First-principles data

Crystal & Space group & System & Method & Remark & Result & experiment \\
\hline
hafnium nickel silicide (HfNiSi₂) & Pmn2₁ & Pd_Ni, 12.5% Pd & rVV10 & - & D(E) averaged from about 0.4 eV below to about 0.4 eV above EF 0.311 states/eV per atom & - \\
K₂La₂Zr₃SnO₁₂ & I4mm & - & SevenNet-0 (machine-learned potential) & - & frequency of the highest optical mode at Γ in the computed cell 789.3 cm^-1 & - \\
CuAl₇ intermetallic & P2/m & Cu_Al[0] (site 5 of 5), 32-atom cell, Cu-rich & SevenNet-l3i5 (machine-learned potential) & - & defect formation enthalpy ΔHf -0.38 eV & - \\
Pt₃Rh intermetallic & Pm3̄m & - & PBE & doubtful & ΔH_mix from the Fm3̄m end members Rh and Pt -11.80 meV/atom & - \\
tantalum vanadium nitride (TaVN₂) & P6̄ & - & PBE & - & D(E) averaged from about 0.4 eV below to about 0.4 eV above EF 0.244 states/eV per atom & - \\
HfNF & Pmn2₁ & (100)-oriented surface, 8.3 Å film & PBE & - & surface energy γ 1.85 J m-2 & - \\
ordered W₀.₇₅Mo₀.₂₅Te₂ & Pm & V_Te[0] (site 8 of 8), 24-atom cell & PBE+D3(BJ) & - & average outward displacement of the defect's nearest neighbors 0.085 Å; largest displacement of a host atom 0.291 Å & - \\
tungsten ruthenium oxide (WRu₃O₈) & P2/m & - & rSCAN & - & D(E) averaged from about 0.4 eV below to about 0.4 eV above EF 0.563 states/eV per atom & - \\
WSSe & Cm & - & PBE+D3(BJ) & - & cell parameter a 25.59 Å; cell parameter along the b axis 3.217 Å; unit-cell parameter c 5.568 Å; calculated density 8.757 g/cm^3; ⟨dNN⟩ 2.450 Å; β angle of the conventional unit cell 102.6 deg & - \\
platinum bismuth sulfide (Pt₃Bi₂S₂) & I2₁3 & - & PBE & - & D(E) averaged from about 0.4 eV below to about 0.4 eV above EF 0.246 states/eV per atom & - \\
CdZnCl₂Br₂ & Cm & - & r2SCAN+D3(BJ) & - & volume per atom 25.0 A^3/atom & - \\
bcc Fe & Im-3m & - & PBEsol & - & volume per atom 11.0 A^3/atom & volume = 11.77 Å³/atom (300 K, diffraction) \\